| Crystal | Symmetry | Case | Theory | Remark | Result | experiment |
|---|---|---|---|---|---|---|
| HfTiMoSi₆ | P2 | substitutional Zr on the Hf site (Zr_Hf), 1 out of 4 | r2SCAN | - | cell parameter a 4.762 Å; b lattice parameter 6.566 Å; length of lattice vector c 4.771 Å; avg. dopant–NN distance (10 neighbors) 2.726 Å; volume change per atom 0.340 % | - |
| ordered GaP₀.₈₇₅As₀.₁₂₅ | Fmm2 | neutral vacancy on the P sublattice (V_P) (site 2 of 3), simulation box of 32 atoms | HSE06 | - | calculated max. energy gap near EF 1.154 eV; calculated ε(lowest unoccupied) − ε(highest occupied) 0.000 eV | - |
| Sr₂Au₄CuSi₃ | P-4m2 | - | MS0 | - | average DOS within approximately ±0.4 eV of the Fermi level 0.344 states/eV per atom | - |
| Sc3Ru2Al | P4/mmm | (110) surface, 9.1 Å film | HSE06 | doubtful | average DOS within approximately ±0.2 eV of the Fermi level 0.464 states/eV per atom | - |
| Pb2CdSe3 | P-3m1 | (10-10) surface, 10.9 Å film | r2SCAN | - | CBM depth below vacuum 4.01 eV | - |
| Y2Ni2Sn | Immm | (010) surface, 5.6 Å film | PBEsol | - | E_surf 1.38 J/m2 | - |
| Fe₇InC₂ | Fm-3m | - | PBEsol+SOC | - | average DOS within approximately ±0.4 eV of the Fermi level 1.154 states/eV per atom; maximum site-projected spin moment 3.106 μ_B; magnitude of the largest atomic orbital magnetic moment 0.104 μ_B | - |
| Hf₂TiS₄Se₂ | C2/m | - | rev-vdW-DF2 | - | volume per atom 21.9 Å3/atom | - |
| Co₂P₂O₇ | P2₁/c | neutral vacancy on the O sublattice (V_O) (site 1 of 4), simulation box of 44 atoms | HSE06 | not the ground state | average outward displacement of the defect's nearest neighbors -0.436 Å; displacement d_max of the most displaced host atom 0.733 Å | - |
| HfTiCu | I4mm | (110) surface, 4.3 Å film | PBEsol | - | workfunction 4.01 eV | - |
| Hf₅MnRh₄ | P4/mmm | - | r2SCAN+rVV10 | - | calculated bandgap energy 0.00 eV | - |
| BaCu₂Ga₅ | Immm | substitutional Co on the Cu site (Co_Cu), 1 out of 8 | HSE06 | - | energy of substitution 0.38 eV | - |
| antiperovskite Ni₃ZnC | - | substitutional Si on the C site (Si_C), 1 out of 8 | r2SCAN | - | energy of substitution 0.61 eV | - |
| Mg₅Rh₆P | C2/m | substitutional Ni on the Rh site (Ni_Rh) (13-fold site), 1 out of 12 | PET-OMat-S (machine-learned potential) | - | energy of substitution 0.49 eV | - |
| TaRh | P2/m | - | PET-MAD-S 1.6 (machine-learned potential) | - | lowest zone-center optical phonon frequency (negative if imaginary) 56.14 cm^-1 | - |
| HfTaC₂ | P4/nmm | (110) surface plane, 11.3 Å thick | r2SCAN | - | workfunction 3.44 eV | - |
| Zr₃S₃Se₂Te | Cm | - | HSE06+D3 | - | volume per atom 25.9 Å3/atom | - |
| LaScO₃ | P-6m2 | (11-20) surface plane, 11.9 Å thick | PBEsol | - | E_surf 1.65 J/m2 | - |
| NbC | P-6m2 | - | r2SCAN | - | volume per atom 11.6 Å3/atom | NbC (Fm-3m): volume 11.16 Å³/atom (diffraction) |
| TaTiWMo₅ | P4₂/mmc | - | MS1 | doubtful: it includes the strain energy of another functional's geometry | ΔEf -0.13 eV/atom | - |
| MoSeTe | P6₃mc | sheet, 1 monolayer | LDA (VWN) | - | calculated lowest direct band-gap energy E_dir 1.331 eV | - |
| Na2Fe2OSe2 | I4/mmm | neutral Fe interstitial, 35-atom cell | r2SCAN | - | average DOS within approximately ±0.4 eV of the Fermi level 0.274 states/eV per atom; DOS spin polarization near EF -95.62 %; total spin magnetic moment of the cell 42 μ_B; maximum site-projected spin moment 3.456 μ_B | - |
| RhPdBi₄ | P4/mmm | - | PET-OMat-S (machine-learned potential) | - | B0 85 GPa | - |
| MgZn3Te4 | P3m1 | - | HSE06 | - | cell parameter a 4.387 Å; length of lattice vector c 14.49 Å; calculated density 5.027 g/cc; mean distance to the closest neighbouring atom 2.678 Å; shortest interatomic contact 2.664 Å | - |